- RuLaNaH6 [#216]: DFT (r2SCAN) ΔEf -0.6 eV atom⁻¹
- V2MgI6 [#12]: DFT (LDA) (remark: doubtful: it includes the strain energy of another functional's geometry) ΔEf -0.9 eV atom⁻¹
- Ag2PtCo3Sc2 [#69]: PET-OMat-S (machine-learned potential) ΔEf -0.2 eV atom⁻¹
- Cu4KP3 [#166]: optB86b-vdW ΔEf -0.1 eV atom⁻¹
- AgSbSn [Amm2]: r²SCAN+SOC ΔEf 0.2 eV atom⁻¹
- MoCuAl [P4/nmm]: hybrid DFT (HSE06) (remark: doubtful: it includes the strain energy of another functional's geometry) ΔEf -0.2 eV atom⁻¹
- FeLiCl6 [#2]: DFT (r2SCAN) ΔEf -0.9 eV atom⁻¹
- Zn3HgCa2O6 [#156]: MACE-MPA-0 (machine-learned potential) ΔEf -1.7 eV atom⁻¹
- Ag3Sr2 [#71]: DFT-PBEsol ΔEf -0.3 eV atom⁻¹
- Al4NbSc [#216]: DFT (r2SCAN) ΔEf -0.5 eV atom⁻¹
- HfCl2Br2 [P2/c]: r²SCAN+D3(BJ) ΔEf -2.0 eV atom⁻¹
- hafnium oxide (HfO2) [#31]: r²SCAN+rVV10 (remark: doubtful: it includes the strain energy of another functional's geometry) ΔEf -3.9 eV atom⁻¹ [experimental value: HfO2 (P21/c): formation enthalpy = -1117 kJ/mol (298 K)]
- GeSn2Te2Se [C2]: DFT (r2SCAN) ΔEf -0.2 eV atom⁻¹
- VMg2I6 [#162]: rev-vdW-DF2 ΔEf -1.2 eV atom⁻¹
- RhNb [#221]: MACE-MPA-0 (machine-learned potential) ΔEf -0.2 eV atom⁻¹
- SnSrN2 [#122]: hybrid DFT (HSE06) ΔEf -0.3 eV atom⁻¹